Ga₂PdBa₂ [C2/m, No. 12] | r2SCAN meta-GGA | cell volume per atom 29.3 Å³/atom
GaRhGe₂ [Cmcm, No. 63] | r2SCAN meta-GGA | cell volume per atom 16.5 Å³/atom
Pd₅Sc₄Y [P4/mmm, No. 123] | r2SCAN meta-GGA | cell volume per atom 18.5 Å³/atom
LaBaSi [Pnma, No. 62] | r2SCAN meta-GGA | cell volume per atom 33.9 Å³/atom
UPbTlBr₆ [P3̄1c, No. 163] | r²SCAN+U | cell volume per atom 40.1 Å³/atom
Au₁₂Cu₃V [P4/mmm, No. 123] | r2SCAN meta-GGA | cell volume per atom 16.4 Å³/atom
DySI [Pmmn, No. 59] | r²SCAN+rVV10 | cell volume per atom 33.8 Å³/atom
Sn₄MgAs₅ [P3m1, No. 156] | r²SCAN+rVV10 | cell volume per atom 30.7 Å³/atom
ScAlB4 [Cmmm] | r2SCAN meta-GGA | cell volume per atom 9.3 Å³/atom
Ca₂P₂O₇ [C2/m, No. 12] | r2SCAN meta-GGA | cell volume per atom 13.1 Å³/atom; vs experiment: Ca2P2O7 (P41): volume 12.27 Å³/atom (diffraction)
AgYBaTe₂Se [C2/m, No. 12] | r²SCAN+rVV10 | cell volume per atom 30.5 Å³/atom
Bi₂Mg₂La [P3̄m1, No. 164] | r²SCAN+rVV10 | cell volume per atom 30.5 Å³/atom
RhCu₅Br₁₂ [C2/m, No. 12] | r²SCAN+U+rVV10 | cell volume per atom 24.3 Å³/atom
Fe₂ZrP₂ [P3̄m1, No. 164] | r2SCAN meta-GGA | cell volume per atom 14.8 Å³/atom
AcCe₃La₄N₈ [R3̄m, No. 166] | r2SCAN meta-GGA | cell volume per atom 18.0 Å³/atom
In₆Ni₄Ca [I4̄2m, No. 121] | r2SCAN meta-GGA | cell volume per atom 19.2 Å³/atom